crystal  symmetry  system  theory  remark  result  observed
monoclinic Ga2In4P5As  Pm  (100) in-plane biaxial strain of +2%  PBE  -  calculated VBM–CBM gap 0.28 eV  -
cubic La4Se3S  Pm-3m  -  r2SCAN  -  bulk modulus 76 GPa  -
hexagonal Ta2NbP3 (tantalum niobium phosphide)  P-62c  -  r2SCAN  -  volume per atom 17.9 Å³/atom  -
MgZn5O6  P3m1  +1.6% biaxial strain in the (10-10) plane, other dimensions held  rigid-ion Morse (force field)  -  energy difference ΔE with respect to the unstrained lattice 5.447 meV atom⁻¹; mean in-plane stress σ_∥ (positive = tensile) 4.511 GPa  -
trigonal ZnCd5S3Se3  P3m1  (0001) in-plane biaxial strain of -1%  PBE  -  calculated VBM–CBM gap 0.64 eV  -
rhombohedral InGaSe2 (indium gallium selenide)  R3m  -  LDA  -  calculated direct band gap 0.250 eV  -
PbSb2O6-type SrSb2O6  P-31m  uniaxial [0001] strain of -1%  PBE+D3(BJ)  -  calculated direct band gap 2.579 eV  -
trigonal In2AlGaP4 (indium aluminum gallium phosphide)  P3m1  -  PBEsol  -  formation energy per atom -0.31 eV per atom  -
trigonal AlGa3N3Sb  P3m1  -  MACE-MPA-0 (machine-learned potential)  doubtful: it relaxed to a cell whose proportions differ from the given one's by over 8%; without LO-TO splitting  highest Γ-point phonon frequency 596 cm^-1  -
Ag2Pb3  P-3m1  -  PET-OMat-S (machine-learned potential)  -  bulk modulus 44 GPa  -
ZrPtGeSi  Pm  -  r2SCAN  -  calculated VBM–CBM gap 0.00 eV  -
tetragonal Pb2TiNbO6 (lead titanium niobium oxide)  P4/mmm  at 2.5 GPa  WC  -  calculated VBM–CBM gap 0.00 eV  -
Ge5Si11  Pm  -0.5% biaxial strain in the (001) plane  PBEsol  -  effective mass of electrons 0.26 m_e  -
trigonal Li2SnF6 (lithium tin fluoride)  P-31m  -  PBE  -  bulk modulus 55 GPa  -
akimotoite (MgSiO3)  -  uniaxial [0001] strain of +2%  PBEsol  -  volume per atom 9.0 Å³/atom  unstrained MgSiO3 (R-3): volume 8.75 Å³/atom (diffraction)
hexagonal WMoSe4 (tungsten molybdenum selenide)  P-6m2  (0001) plane strained biaxially by +1.6%, remaining dimensions unchanged  rev-vdW-DF2  -  energy difference ΔE with respect to the unstrained lattice 6.838 meV atom⁻¹; mean in-plane stress σ_∥ (positive = tensile) 3.352 GPa  -